Computed values

Within DFT-HSE06, alpha-P3N5 (C2/c) is found to have a theoretical least direct gap of 5.33 eV.

Within DFT-r2SCAN, MoMg$_2$O$_5$ (P$\bar{1}$) is found to have a theoretical least direct gap of 2.77 eV.

the yttrium gold fluoride YAuF6 (C2/c, No. 15) was studied in DFT-r2SCAN, where its theoretical least direct gap equals 2.58 eV.

Within r²SCANh, Zr$_2$AgNaN$_2$S$_2$ (Pm) is found to have a theoretical least direct gap of 2.74 eV, a theoretical band gap with spin-orbit coupling of 2.29 eV, a density of 4.95 g/cm³ and an energy above competing phases of 46 meV/atom.

Within HSEsol, Li$_5$CsTe$_3$ (P4$_2$/mnm) (spin-paired calculation) is found to have a theoretical least direct gap of 2.55 eV and a density of 3.78 g/cm³.

Within DFT-HSE06, SbS$_2$F$_6$ (P$\bar{1}$) is found to have a theoretical least direct gap of 3.25 eV.

Within r²SCAN+U, TaAlNiO$_6$ (P6$_3$22) is found to have a theoretical least direct gap of 1.00 eV.

Within DFT-r2SCAN, Ga$_4$YN$_5$ (Cmc2$_1$) is found to have a theoretical least direct gap of 1.14 eV.

AlGaCu$_2$S$_4$ (I$\bar{4}$2m) was studied in DFT-HSE06, where its theoretical least direct gap equals 2.17 eV and its theoretical band gap with spin-orbit coupling equals 2.15 eV.

Within DFT-r2SCAN, Mn2O(PO4) (C2/c) is found to have a theoretical least direct gap of 0.54 eV.

Within DFT-HSE06, Ge$_3$MoO$_8$ (C2/m) is found to have a theoretical least direct gap of 2.08 eV.

K3MoO5 (I4/m) was studied in DFT-HSE06, where its theoretical least direct gap equals 3.31 eV.

MoNiO$_3$ (C2) was studied in r²SCAN+U, where its theoretical least direct gap equals 0.86 eV.

Within DFT-HSE06, cubic perovskite MgCsF$_3$ is found to have a theoretical least direct gap of 9.09 eV.

BeMnCaP$_2$ (P2$_1$/c) was studied in DFT-HSE06, where its theoretical least direct gap equals 1.59 eV.

TiLaO$_3$ (R$\bar{3}$c) was studied in r²SCAN+U, where its theoretical least direct gap equals 1.56 eV. As measured, TiLaO3 (Pnma) has a band gap of 0.2 eV (300 K, optical conductivity).